First-principles data

Within G0W0@r²SCAN, BiIn3S6 (P21/m) is found to have a calculated Eg^G₀W₀ of 2.45 eV.
In the lab, HfGeTe4 (Cmc21) shows a band gap of 0.6 eV (UV-vis-NIR absorption). Within G0W0@r²SCAN, orthorhombic HfGeTe4 (#36) is found to have a calculated Eg^G₀W₀ of 0.68 eV.
Within G0W0@r²SCAN, tetragonal Pb2IBrF2 (#129) is found to have a calculated Eg^G₀W₀ of 3.60 eV.
Within G0W0@r²SCAN, triclinic SrSiO3 (#2) is found to have a calculated Eg^G₀W₀ of 7.62 eV.
monoclinic Bi2O2(SO4) (#15) (atoms: as cut) was studied in G0W0@r²SCAN, where its calculated Eg^G₀W₀ equals 4.57 eV.
BaPbO2 (C2/c) was studied in G0W0@r²SCAN, where its calculated Eg^G₀W₀ equals 2.89 eV.
orthorhombic Sr2MoO5 (#62) was studied in G0W0@r²SCAN, where its calculated Eg^G₀W₀ equals 4.02 eV.
In experiments on Zn3P2S8 (P-4n2), the band gap is 3.12 eV (optical). Zn3P2S8 (P-4n2) (atoms: as cut) was studied in G0W0@r²SCAN, where its calculated Eg^G₀W₀ equals 4.04 eV.
In the lab, Li2In2SiS6 (Cc) shows a band gap of 3.61 eV (powder). monoclinic Li2In2SiS6 (#9) was studied in G0W0@r²SCAN, where its calculated Eg^G₀W₀ equals 3.86 eV.
Within G0W0@r²SCAN, NdNb2O6F (Imma) (remark: 4f levels left out) is found to have a calculated Eg^G₀W₀ of 4.15 eV.
In experiments on Zn2(BO3)(OH) (P21), the band gap is 5.33 eV (powder, 295 K, diffuse reflectance). monoclinic Zn2(BO3)(OH) (#4) was studied in G0W0@r²SCAN, where its calculated Eg^G₀W₀ equals 6.21 eV.
Within G0W0@r²SCAN, orthorhombic SnIrSe (#61) (against: InP) is found to have a calculated Eg^G₀W₀ of 1.10 eV.
Within G0W0@r²SCAN, tetragonal Ag2MgSiTe4 (#82) is found to have a calculated Eg^G₀W₀ of 1.98 eV.
In experiments on NaBiO3 (R-3), the band gap is 2.53 eV. Within G0W0@r²SCAN, ilmenite NaBiO3 (#148) is found to have a calculated Eg^G₀W₀ of 3.06 eV.
Within G0W0@r²SCAN, orthorhombic NaLa(CO3)2 (#26) is found to have a calculated Eg^G₀W₀ of 8.86 eV.
orthorhombic Al4CO4 (#36) was studied in G0W0@r²SCAN, where its calculated Eg^G₀W₀ equals 6.27 eV.
rhombohedral Sb3AsS6 (#160) was studied in G0W0@r²SCAN, where its calculated Eg^G₀W₀ equals 0.63 eV.
Within G0W0@r²SCAN, monoclinic ordered AgGaTe1.5S0.5 (#5) is found to have a calculated Eg^G₀W₀ of 1.50 eV.
rhombohedral Sc3GaO6 (#148) was studied in G0W0@r²SCAN, where its calculated Eg^G₀W₀ equals 7.10 eV.
KClF4 (I4/mcm) was studied in G0W0@r²SCAN, where its calculated Eg^G₀W₀ equals 8.06 eV.
tetragonal Y2O2Te (#139) was studied in G0W0@r²SCAN, where its calculated Eg^G₀W₀ equals 2.25 eV.
In experiments on AgGaTe2 (I-42d), the band gap is 1.31 eV (chalcopyrite, 300 K, direct). Within G0W0@r²SCAN, tetragonal AgGaTe2 (#122) is found to have a calculated Eg^G₀W₀ of 1.28 eV.
Within G0W0@r²SCAN, rhombohedral NaSmSe2 (#166) (remark: 4f levels left out) is found to have a calculated Eg^G₀W₀ of 3.28 eV.
AlAsO3 (R-3) was studied in G0W0@r²SCAN, where its calculated Eg^G₀W₀ equals 6.46 eV.